YbAgBi (P63mc): theory against experiment

Lattice constant c
- calculated, r2SCAN meta-GGA: 7.701 Å
- experiment: 7.776 Å (powder XRD)

Lattice constant a
- calculated, r2SCAN meta-GGA: 4.842 Å
- experiment: 4.806 Å (powder XRD)